Computed values

formula, symmetry, case, theory, result, lab value
anatase-type tin(IV) oxide, -, -, LDA, average volume per atom 13 Å³ per atom, SnO2 (P42/mnm): volume 11.92 Å³/atom (diffraction)
IrPtRu2Ni4Si4, "I4mm, No. 107", -, HSE06, magnetic moment per atom 0.3 Bohr magnetons per atom, -
BaNiO3 (barium nickel trioxide), "P63mc, No. 186", +3% strain applied along the [11-20] axis, mBEEF, E_strained − E_unstrained 4.532 meV per atom; tension-positive uniaxial stress 3.628 GPa, -
ordered Hf0.5Ti1.5Ga, "P-3m1, No. 164", -, HSE06, mean density of states in a window of roughly ±0.2 eV centred on EF 0.689 states/eV per atom, -